Simulation summary

compound  symmetry  case  functional  remark  volume [Å³ per atom]  measured
Co3Ge  Pm-3m, cubic  -  MACE-MPA-0 (machine-learned potential)  -  11.3  -
K2Cd2F4BrCl  I4mm  -  WC  -  21.8  -
BaMgAg2  R-3m  -  PET-OMat-S (machine-learned potential)  -  29.0  -
cristobalite-type PNO  I212121, orthorhombic  -  DFT (PBEsol)  -  12.6  -
MnPt  Pmma  -  DFT-LDA  not the ground state; doubtful: it relaxed to a cell whose proportions differ from the given one's by over 8%  12.5  MnPt (P4/mmm): volume = 14.66 Å³/atom (diffraction)
GaAl3N2Sb2  P3m1, trigonal  -  hybrid DFT (HSE06)  -  17.9  -
Sc2SbBi  P63/mmc, hexagonal  +0.5% biaxial strain in the (0001) plane  hybrid DFT (HSE06)  -  26.5  -
Na5NCl2  R-3m, rhombohedral  -  DFT (r2SCAN)  -  20.8  -
PtVTe3S  P3m1  -  HSE06+D3(BJ)  -  22.2  -
YZnGa2Al4  P4/mmm  -  DFT-LDA  -  17.9  -
HfTiSe3Te  P3m1, trigonal  -  HSE06+D3(BJ)  -  22.9  -
SrZn5  P6/mmm, hexagonal  -  DFT (PBEsol)  -  17.8  SrZn5 (Pnma): volume = 19.59 Å³/atom (diffraction)
phenacite-type germanium nitride  -  at 10 GPa  DFT (r2SCAN)  -  11.8  -
In5PAs3Sb  Imm2  -  GFN1-xTB (tight binding)  -  29.0  -
Zn3CoN  P4/mmm  -  MACE-MPA-0 (machine-learned potential)  -  13.1  -
InAu2Sb  Pm, monoclinic  -1.5% uniaxial strain along [010]  DFT (PBEsol)  -  21.3  -